Computed values

| formula | symmetry | system | functional | remark | result | measured |
|---|---|---|---|---|---|---|
| SrAgSF | P4/nmm | under uniaxial strain of -2.4% in the [001] direction | DFT-PBEsol | doubtful | average ε_∞ 5.365; zero-frequency electronic refractive index (directional average) 2.316 | - |
| Ga2SeS | P6_3mc | under uniaxial strain of -1% in the [1-100] direction | PBE+D3(BJ) | doubtful | average ε_∞ 7.163; zero-frequency electronic refractive index (directional average) 2.676 | unstrained Ga2SeS (alloy, P63/mmc): electronic permittivity = 6.21 (single-oscillator fit of optical refractive index) |
| Y2Ti2O5S2 | I4/mmm | - | DFT-PBEsol | doubtful | average ε_∞ 6.941; zero-frequency electronic refractive index (directional average) 2.635 | - |
| ScBN2 | Cm | - | DFT-PBE | doubtful | average ε_∞ 7.079 | - |
| boron nitride (BN) | F-43m | - | AM05 | - | average ε_∞ 4.623 | electronic permittivity = 4.5 (zincblende) |
| Cd2Cl3Br | P-6m2 | - | DFT-PBE | doubtful | average ε_∞ 3.641 | - |
| gamma-Si3N4 | Fd-3m | - | BLYP | - | average ε_∞ 5.107 | Si3N4 (phase not stated): electronic permittivity = 4 |
| Al4SbPAs2 | Pm | - | DFT-PBEsol | doubtful | average ε_∞ 10.07; zero-frequency electronic refractive index (directional average) 3.173 | - |
| K5AgS3 | P-62m | - | DFT-PBEsol | doubtful | average ε_∞ 4.011; zero-frequency electronic refractive index (directional average) 2.003 | - |
| titanium(IV) oxide (TiO2) | P3_121 | - | DFT-PBEsol | - | average ε_∞ 3.664; zero-frequency electronic refractive index (directional average) 1.914; n_e − n_o 0.036 | TiO2 (anatase, I41/amd): refractive index = 2.55 (powder); TiO2 (rutile, P42/mnm): electronic permittivity = 7.37 (weighted mean over directions), size of the birefringence = 0.287 (mean value) |
| Na3F2Cl | C2/m | - | DFT-PBEsol | - | average ε_∞ 2.178; zero-frequency electronic refractive index (directional average) 1.476 | - |
| layered lithium cobalt dioxide | - | +3% equibiaxial strain in (0001) | PBEsol+U | - | average ε_∞ 6.176; zero-frequency electronic refractive index (directional average) 2.485 | - |
| NaCuO | Cmme | on the lattice of AgCuO | DFT-PBE | - | average ε_∞ 4.356 | - |
| Cs4ZnCl6 | Im-3m | - | DFT (LDA) | - | average ε_∞ 2.478 | - |
| zinc blende cadmium monosulfide | - | -0.75% equibiaxial strain in (111) | DFT-PBEsol | doubtful | average ε_∞ 6.465; zero-frequency electronic refractive index (directional average) 2.543 | unstrained CdS (hawleyite, F-43m): refractive index = 2.5 (at 589 nm); unstrained CdS (zincblende, F-43m): electronic permittivity = 5.27 |
| rutile-type silicon(IV) oxide | - | sheared by +2.25% between the [110] and [001] axes | DFT (LDA) | - | average ε_∞ 3.472 | unstrained SiO2 (amorphous): electronic permittivity = 2.13 |
| HfZrS4 | P-3m1 | pressure: 2 GPa | PBE+D3(BJ) | doubtful | average ε_∞ 10.49 | - |
| BaCaMg4As4 | P2/m | -1.6% biaxial strain in the (001) plane | DFT-PBEsol | doubtful | average ε_∞ 9.419; zero-frequency electronic refractive index (directional average) 3.069 | - |
| CsI | Pm-3m | on the lattice of CsBr | DFT-PBE | - | average ε_∞ 3.652; zero-frequency electronic refractive index (directional average) 1.911; n_e − n_o 0.000 | unstrained CsI (CsCl type, Pm-3m): electronic permittivity = 3 (infrared reflectivity oscillator fit); unstrained CsI (Pm-3m): refractive index = 1.8 (298 K, Tl-activated) |
| Na3LiS4 | P-6m2 | under uniaxial strain of -3% in the [0001] direction | DFT-PBEsol | doubtful | average ε_∞ 4.507 | - |
| corundum-type diindium trioxide | R-3c | sheared by +3% between the [1-100] and [0001] axes | DFT-PBEsol | doubtful | average ε_∞ 5.157; zero-frequency electronic refractive index (directional average) 2.271 | unstrained In2O3 (Ia-3): electronic permittivity = 4.5; unstrained In2O3 (cubic, Tl2O3 type, Ia-3): refractive index = 2.08 (at 589.3 nm) |
| O3-type sodium cobalt oxide | - | under uniaxial strain of +1% in the [1-100] direction | DFT-PBEsol | doubtful | average ε_∞ 8.258; zero-frequency electronic refractive index (directional average) 2.874 | - |
| Pb2AlNbO6 | P4/mmm | - | DFT (LDA) | doubtful | average ε_∞ 7.148; zero-frequency electronic refractive index (directional average) 2.674 | - |
| SiGe | P-6m2 | - | DFT-r2SCAN | doubtful | average ε_∞ 12.77 | - |
| NaLiTa2Se6 | R3 | - | DFT-PBE | doubtful | average ε_∞ 18.22; zero-frequency electronic refractive index (directional average) 4.268 | - |
| cubic mercury difluoride | - | pressure: 5 GPa | DFT-PBEsol | doubtful | average ε_∞ 3.861 | - |
| silver tantalate (AgTaO3) | R-3c | - | DFT-PBEsol | - | average ε_∞ 6.988; zero-frequency electronic refractive index (directional average) 2.643 | - |
| Hg4ICl7 | Pm | - | DFT (LDA) | doubtful | average ε_∞ 5.320; zero-frequency electronic refractive index (directional average) 2.307 | - |
| ditantalum pentoxide (Ta2O5) | Cmmm | - | DFT-PBEsol | - | average ε_∞ 5.492; zero-frequency electronic refractive index (directional average) 2.343; frequency of the lowest Γ-point optical mode (negative values denote imaginary frequencies) 19.85 cm^-1 | Ta2O5 (phase not stated): electronic permittivity = 4.84 (from refractive index squared), refractive index = 2.28 (at 400 nm) |
| plumbous bromide (PbBr2) | P4_2/mnm | +1% equibiaxial strain in (001) | DFT-PBEsol | - | average ε_∞ 5.202; zero-frequency electronic refractive index (directional average) 2.281 | unstrained PbBr2 (Pnma): refractive index = 2.53 (white light) |
| InGaAlN3 | Imm2 | - | DFT-PBEsol | doubtful | average ε_∞ 6.350; zero-frequency electronic refractive index (directional average) 2.520 | - |
| Ba2OI2 | Cmmm | - | DFT-PBE | - | average ε_∞ 4.190 | - |